Calculated properties

ordered Cd₀.₆Zn₀.₄Se₀.₈Te₀.₂ (Imm2, orthorhombic) | GGA-PBEsol | volume: 27 A^3/atom
ordered Hf₀.₅Zr₀.₅SnAs (Ima2, orthorhombic) | GGA-PBEsol | N(E) within ~0.4 eV of EF: 0.432 states/eV per atom | relative energy E_rel (reference: P4mm ordering): -0.702 meV/atom
AlCuPtRu (F-43m, cubic) | rVV10 | volume: 15 A^3/atom
C₄H₈N₂S₄ (C2/m, monoclinic) | rVV10 | hole effective mass (harmonic mean over directions): 0.959 mₑ
VAg₂PO₆ (C2/m, monoclinic) | HSE | shortest V nearest-neighbour distance: 1.609 Å | maximum distance from V to its first-shell neighbors: 1.676 Å
In3AlP3As (Pmm2), on the lattice of Ga3AlP3As | r²SCAN | computed band gap: 1.4 eV
CoNi4Fe3 (I4/mmm) | MACE-MPA-0 (machine-learned potential) | θD^el: 494.2 K
C4H4Cl2 (P-1), at 3 GPa | GW (G₀W₀@HSE06) | computed band gap: 4.9 eV
PtMg₂O₄ (Cmmm, orthorhombic) | r²SCAN | ΔEf: -2.0 eV atom⁻¹
TaTi4S6Se4 (P3m1), on the lattice of TaSn4S6Se4 | r2SCAN+rVV10 | mean nearest-neighbor separation: 2.527 Å | mean bond length between the Ti site and its 6 nearest neighbours: 2.525 Å
Cs4Pb4I3Cl9 (Pm) | PET-OMat-S (machine-learned potential) | volume: 39 A^3/atom
HgPbSTe (I-4m2, tetragonal) | v2-sregTM | N(E) within ~0.2 eV of EF: 0.270 states/eV per atom
NiLiNaKO₂ (I-4m2, tetragonal) | HSE | net magnetization: 0.2 μB per atom
L12 GaFe₃ (Pm-3m, cubic), uniaxial strain ε = -2.25% along [111] | GGA-PBEsol | volume: 12 A^3/atom [observed: unstrained GaFe3 (Pm-3m): volume = 12.67 Å³/atom (diffraction)]
VSi₄ (Im-3m, cubic) | r²SCAN | volume: 16 A^3/atom
Zn₂Pb₃S₂Te₃ (Cm, monoclinic) | GW (G₀W₀@r2SCAN) | computed lowest direct bandgap: 1.215 eV
Zr5NiZn4 (P4/mmm), +1.6% biaxial strain in the (001) plane, other dimensions held | r²SCAN (remark: doubtful: the average over energy may be far from the value at the Fermi level itself, and can even change the other way) | N(E) within ~0.2 eV of EF: 0.744 states/eV per atom
C₁₂H₆Te₆ (C2/c, monoclinic) | vdW-DF3-opt1 (remark: doubtful) | me*: 1.45 mₑ
ordered Sc₀.₂₅Al₀.₅Ga₀.₂₅N (Cmmm, orthorhombic) | DD-r2SCANH | computed lowest direct bandgap: 3.829 eV
CdSn₄Te₅ (I4, tetragonal) | r²SCAN | N(E) within ~0.2 eV of EF: 0.104 states/eV per atom
BiZrSr₂O₆ (P2₁/c, monoclinic) | MACE-MPA-0 (machine-learned potential) | volume: 15 A^3/atom
TiC (P6₃/mmc, hexagonal), 2 GPa | MEAM (force field) | volume: 11 A^3/atom [observed: TiC (Fm-3m) at ambient pressure: volume = 10.13 Å³/atom (diffraction)]
ZrTaSe2Te2 (P-3m1) | r2SCAN+rVV10+SOC | ΔEf: -1.0 eV atom⁻¹
PbZnO₃ (R32, rhombohedral), R32 ordered phase, 57% dissimilar pairs | HSE | ΔEf: -1.0 eV atom⁻¹
Ca₅B₃O₉F (Cm, monoclinic), strained +6.75% in shear between [100] and [010] | LDA (remark: doubtful) | hole effective mass (harmonic mean over directions): 6.325 mₑ
Al₄MoLa (Pmma, orthorhombic) | PBEsol+DMFT | largest local d moment surviving at long times in the paramagnet: 0.184 μB | max. d-shell μ_inst: 1.718 μB | quasiparticle mass enhancement 1/Z: 1.074
B2 BaS, 1.5 GPa | GGA-PBEsol | me*: 0.33 mₑ
InFe₆Ge (P4/mmm, tetragonal) | MACE-MPA-0 (machine-learned potential) | G_VRH: 54.43 GPa | aggregate Young's modulus Y (VRH): 146.4 GPa | elastic constant C11: 199.9 GPa | elastic constant C12: 127.4 GPa | elastic constant C13: 146.7 GPa | elastic constant C33: 170.7 GPa
WFeSr₂O₆ (Fm-3m, cubic), ferromagnetic | WC | N(E) within ~0.4 eV of EF: 0.229 states/eV per atom | spin polarisation in the vicinity of the Fermi level: -49.12 % | highest spin magnetic moment among all atomic sites: 3.530 μB [observed: WFeSr2O6 (P21/c): ordered moment = 3.86 μB (for Fe, 10 K, neutron powder diffraction)]
Pb₂TiCaO₆ (F-43m, cubic), in the unit cell of CaZrPb₂O₆ | HSE | strong-absorption edge at α = 10 × 10⁴ cm⁻¹: 3.834 eV | power reflection coefficient at 589 nm: 16.45 % | n(589 nm): 2.364 | imaginary refractive index (589 nm): 0.000 | n(193 nm): 2.028 | imaginary refractive index (193 nm): 1.463
ordered Mg₀.₂₅Hg₀.₅Zn₀.₂₅Te (Pmm2, orthorhombic), uniaxial strain ε = -2% along [001] | optB88-vdW | strain-induced change in total energy: 0.843 meV/atom | σ_uniaxial (tensile > 0): -0.363 GPa
Rh₄ZrY₃ (P4/mmm, tetragonal) | SCAN (remark: doubtful: the k-mesh, or the interpolation on it, may be too coarse) | N(E) within ~0.2 eV of EF: 0.465 states/eV per atom